crystal; space group; system; expt.; functional; remark; result
Cs7Mo3O13; P21/m; -; -; r²SCAN+U; the magnetic order is undecided; net magnetic moment μ 0.04 μB per atom
Pd16B3 (20-1); C2/c; -; -; r2SCAN; -; E_surf 1.71 J/m²
NiFeHf3Mo17S39; P1; -; -; r2SCAN; -; "calculated density 5.10 g/cm^3; cohesive energy (E_coh) 4.89 eV per atom; electronic DOS g(EF) 0.122 per eV per atom"
Zr6Ru6OsAl; R-3; -; -; r2SCAN; -; ΔHf -0.72 eV per atom
Pd17Se14; Cmmm; -; -; PBEsol; -; ΔHf -0.27 eV per atom
Hf24In7Ga8B24; P-62m; -; -; r2SCAN; -; V/N 14.6 Å³/atom
Al3Mo8N16; R-3m; -; -; r2SCAN; -; ΔHf -0.69 eV per atom
Ba4Sb2O; P4/nmm; -; Ba4Sb2O (I4/mmm): volume 33.55 Å³/atom (diffraction); r2SCAN; -; V/N 38.6 Å³/atom
Ba2Sr2Cu2MgScO5TeSeF (001); P4/nmm; -; -; HSE06, as a correction to r²SCAN+rVV10; -; "ionization potential from the HSE06 hybrid functional 2.02 eV; HSE06 electron affinity of the most stable surface -0.44 eV"
CuGe10MoTe8Se4; P3m1; (01-11) surface; -; r²SCAN+rVV10; -; E_surf 0.48 J/m²
CuHgTeBr (012); Pmma; -; -; r²SCAN+rVV10; -; E_surf 0.33 J/m²
Cd14TiTe16; P-42m; -; -; r2SCAN; -; "calculated density 5.55 g/cm^3; energy relative to the most stable decomposition products 33 meV atom⁻¹; cohesive energy (E_coh) 2.37 eV per atom"
Ca5YGe3 (010); Imm2; -; -; r2SCAN; -; WF 2.65 eV
AgInTeS; I212121; -; -; r²SCAN+rVV10; -; ΔHf -0.41 eV per atom
TmZrGe4; Amm2; -; -; r2SCAN; -; "modulus of rigidity 68 GPa; E 165 GPa"
InSbO2F4; P2/c; -; -; r²SCAN+rVV10; -; net magnetic moment μ 0.00 μB per atom
Sr3O2(SO4); Cmc2_1; interstitial H atom (H(i)); -; r²SCAN, against HSE06's band edges; -; "donor CTL below the CB minimum 1.35 eV; acceptor CTL w.r.t. VBM 2.61 eV; ionisation energy of the defect's deepest level with respect to the closer band edge 1.35 eV; formation energy of H_i⁺ at the VBM relative to H2 gas -1.59 eV"
ZnInAsTe; R3m; -; -; r²SCANh; -; net magnetic moment μ 0.00 μB per atom
Pd4Cu3Al9; P-3m1; -; -; r2SCAN; -; V/N 14.8 Å³/atom
ZrAl2Ge; I4/mmm; compare: mixture; -; LDA against the same mixture relaxed again; -; energy above the competing phase assemblage in the local-density approximation 10 meV atom⁻¹
BaTbPt4; F-43m; -; -; r2SCAN; 4f moments left out; net magnetic moment μ 0.00 μB per atom
Ga2Se5; C2/m; -; -; rev-vdW-DF2; -; net magnetic moment μ 0.00 μB per atom
HfNi4Si2; P42/mnm; -; -; r2SCAN; -; V/N 12.3 Å³/atom
CeHf6N9; R-3; -; -; PBEsol; the magnetic order is undecided; net magnetic moment μ 0.00 μB per atom